Simulation summary

| Formula | Symmetry | System | Theory | Volume [Å³ per atom] | measured |
|---|---|---|---|---|---|
| Sb4Se3 | R-3m, #166 | - | DFT-LDA | 26.6 | - |
| CuPt-ordered In0.5Al0.5P | - | -2% biaxial strain in the (0001) plane | GFN1-xTB (tight binding) | 23.2 | - |
| WRu2Zn | Fm-3m | - | DFT (PBEsol) | 13.9 | - |
| InSbSe3 | Cmc2_1, #36 | - | r2SCAN+D4 | 27.0 | - |
| FrKI2 | R-3m, #166 | - | PET-MAD-S 1.6+D3(BJ) (machine-learned potential) | 51.8 | - |
| ZrS | P4/nmm | - | DFT (PBEsol) | 17.3 | volume = 19.88 Å³/atom (diffraction) |
| ScHfN | P-6m2, #187 | - | HISS+SOC | 15.4 | - |
| ordered Sr0.5Ca0.5Ir2Ge2 | Cmmm, #65 | +1.5% biaxial strain in the (001) plane | HSE06 hybrid DFT | 18.8 | - |
| L12 TiPt3 | - | -1% uniaxial strain along [111] | EAM (force field) | 15.5 | unstrained TiPt3 (Pm-3m): volume = 14.80 Å³/atom (diffraction) |
| Hg3SeTe2 | P-4m2, #115 | - | PET-MAD-S 1.6 (machine-learned potential) | 33.6 | - |
| Zr6Zn4InSn | I4/mmm, #139 | - | DFT (PBEsol) | 18.9 | - |
| La3Te2S | P-3m1, #164 | - | DFT (PBEsol) | 29.7 | - |
| Cu2CaSiS4 | I-42m, #121 | - | PET-OMAD-S (machine-learned potential) | 19.0 | - |
| TlYTe2 | R3m, #160 | - | DFT-LDA | 32.4 | - |
| VPd2 | Immm, #71 | - | PET-OMAD-S (machine-learned potential) | 13.8 | volume = 14.18 Å³/atom (diffraction) |
| NbB4 | Immm | - | DFT (PBEsol) | 9.0 | - |